First-principles data

Within r²SCAN+SOC, free holes in BaCa$_2$(AsO$_4$)$_2$ (R-3) (remark: The holes are so heavy that they may hop rather than move in bands, which the calculation assumes) is found to have a thermopower S with 1e+18 carriers/cm³ at room temperature of 808 μV K⁻¹, a thermopower S with 1e+19 carriers/cm³ at room temperature of 609 μV K⁻¹, a thermopower S with 1e+20 carriers/cm³ at room temperature of 412 μV K⁻¹ and a thermopower S with 1e+21 carriers/cm³ at room temperature of 219 μV K⁻¹.

Within hybrid DFT (HSE06), K$_2$InP$_2$S$_7$ (C2/m) is found to have a high-frequency relative permittivity of 4.08, a RI of 2.02, a refractive index anisotropy (Δn) of 0.254, a reflectance R (hν < E$_g$) of 0.114 and an α$_e$ of 36.8 Å³ per formula unit.

Within DFT (r2SCAN), Zn$_2$InSbO$_6$ (R3) is found to have a spontaneous polarization of 55.8 μC/cm2, an upper-bound estimate of the polarization reversal barrier E$_b$ of 19.1 meV per atom, a polar well depth ΔE per atom (upper bound) of 19.1 meV per atom, an intrinsic coercive field E$_c$ (upper bound) of 7.6 MV/cm and an energy difference ΔE (non-polar reference minus polar structure) of 19.1 meV per atom.

Within DFT (r2SCAN), orthorhombic lanthanum rhodate (at 600 K) is found to have a cubic anharmonic force as a percentage of the harmonic force at classical thermal displacements of 24, a percentage of the inverse lifetime of heat-carrying phonons due to four-phonon collisions of 13 and a wave-like tunneling share of κ$_L$ in percent of 16.

Within HSE06+SOC, conduction electrons in platinum diselenide (PtSe$_2$) (R-3m) is found to have a thermopower S with 1e+18 carriers/cm³ at 600 K of -366 μV K⁻¹, a thermopower S with 1e+19 carriers/cm³ at 600 K of -453 μV K⁻¹, a thermopower S with 1e+20 carriers/cm³ at 600 K of -273 μV K⁻¹ and a thermopower S with 1e+21 carriers/cm³ at 600 K of -114 μV K⁻¹.

Within DFT (r2SCAN), GaCrSe$_3$ (Pnma) is found to have a formation energy relative to the convex hull of 0.0 meV per atom, a cohesion energy of 3.58 eV/atom and a crystallographic density D$_x$ of 4.94 g/cm3.

ordered Sn$_{0.5}$Ge$_{0.5}$Te (R-3m) was studied in r²SCAN+rVV10, where its per cent change in a-axis length for a unit-cell volume change of 1 per cent equals 0.34 and its percent change in lattice parameter c per 1% change in volume equals 0.32.

CaMn$_2$SnO$_6$ (R3) was studied in r²SCAN+U, where its mean atomic volume equals 11.6 Å3/atom.

Within r²SCAN+rVV10, NaI·2H$_2$O (P-1) is found to have a formation energy relative to the convex hull of 0.0 meV per atom, a cohesion energy of 3.38 eV/atom, a crystallographic density D$_x$ of 2.61 g/cm3 and a spin-orbit-corrected formation energy per atom of -1.171 eV/atom. Experiment gives it a density of 2.448 g/cm³ (given as specific gravity) and a formation enthalpy of -1.146 eV/atom (single crystal).

Sm$_2$SCl$_4$ (C2/c) was studied in DFT (r2SCAN), where its pressure shift rate of the highest-frequency vibrational mode equals 7.8 cm-1/GPa, its Grüneisen parameter of the highest-frequency mode equals 1.34, its minimum mode Grüneisen parameter for frequencies at or above 50 cm-1 equals 0.9 and its bulk modulus equals 52 GPa.

SrIrTeO$_6$ (P312) was studied in DFT (r2SCAN), where its formation energy relative to the convex hull equals 28 meV per atom, its cohesion energy equals 4.73 eV/atom, its crystallographic density D$_x$ equals 6.51 g/cm3 and its spin-orbit-corrected formation energy per atom equals -1.602 eV/atom.

Within DFT (r2SCAN), Cd$_3$O$_2$S (Cc) is found to have a mean phonon frequency ⟨ω⟩ for Cd atoms of 111 cm⁻¹, a mean phonon frequency ⟨ω⟩ for O atoms of 387 cm⁻¹ and a mean phonon frequency ⟨ω⟩ for S atoms of 248 cm⁻¹.

BaPdO$_2$ (Cmcm) (at 300 K) was studied in DFT (r2SCAN), where its lattice thermal conductivity along the a axis equals 4.2 W m-1 K-1, its κ$_L$ along b equals 5.8 W m-1 K-1 and its κ$_L$,c equals 11 W m-1 K-1.

Holes in Ca2ScSbO6 (P21/c) was studied in r²SCAN+SOC, where its thermopower S with 1e+18 carriers/cm³ at room temperature equals 769 μV K⁻¹, its thermopower S with 1e+19 carriers/cm³ at room temperature equals 571 μV K⁻¹, its thermopower S with 1e+20 carriers/cm³ at room temperature equals 374 μV K⁻¹ and its thermopower S with 1e+21 carriers/cm³ at room temperature equals 186 μV K⁻¹.

Within HSE06+SOC, free holes in GeNb$_2$O$_6$ (C2/c) is found to have a thermopower S with 1e+18 carriers/cm³ at room temperature of 617 μV K⁻¹, a thermopower S with 1e+19 carriers/cm³ at room temperature of 418 μV K⁻¹, a thermopower S with 1e+20 carriers/cm³ at room temperature of 224 μV K⁻¹ and a thermopower S with 1e+21 carriers/cm³ at room temperature of 63 μV K⁻¹.

MgPt$_5$As (P4/mmm) was studied in DFT (r2SCAN), where its thermal expansion coefficient along the a axis at room temperature equals 8.6 ×10⁻⁶ K⁻¹, its α$_b$ (300 K) equals 8.6 ×10⁻⁶ K⁻¹ and its linear thermal expansion coefficient along the c axis at room temperature equals 12.1 ×10⁻⁶ K⁻¹.

Within r²SCAN and r²SCAN+rVV10, Bi$_3$InSe$_6$ (R3m) is found to have an ω$_{LO}$,max of 193 cm⁻¹.

Within DFT (r2SCAN), ZnF2 (Pbcn) (at 300 K) is found to have an ω at 50% κ$_{ph}$ accumulation of 69 cm⁻¹ and an ω at 90% κ$_{ph}$ accumulation of 219 cm⁻¹.

Tl2Ti(IO3)6 (R-3) (at 300 K) was studied in DFT (r2SCAN), where its lattice thermal conductivity along the a axis equals 1.0 W m-1 K-1, its κ$_L$ along b equals 1.0 W m-1 K-1 and its κ$_L$,c equals 0.92 W m-1 K-1.

In3SnO6 (R-3) was studied in DFT (r2SCAN) (remark: without LO-TO splitting), where its highest optical phonon frequency at Γ equals 583 cm⁻¹.

Na2Se2 (P63/mmc) was studied in HSE06+SOC, where its Seebeck coefficient S of the undoped material at 900 K equals -400 μV K⁻¹.

Within DFT (r2SCAN), Mg2TaN3 (C2/c) is found to have a cohesive energy with SOC of 5.54 eV/atom.

Au$_2$Ga$_2$SeS$_3$ (C2) was studied in DFT (r2SCAN), where its position of the strongest Raman peak equals 212 cm⁻¹, its area % of the strongest Raman peak equals 24, its Raman scattering efficiency of the most intense mode equals 2600 ×10⁻⁹ per cm per sr, its total Raman scattering efficiency equals 11000 ×10⁻⁹ per cm per sr and its isotropic average of the electronic dielectric tensor equals 7.57.

Within DFT (r2SCAN), AlB2-type VB2 (P6/mmm) is found to have a ΔE$_f$ of -0.77 eV/atom. Measurements on it find a formation enthalpy of -212.1 kJ/mol, or -0.7328 eV/atom (298 K, solute-solvent drop calorimetry).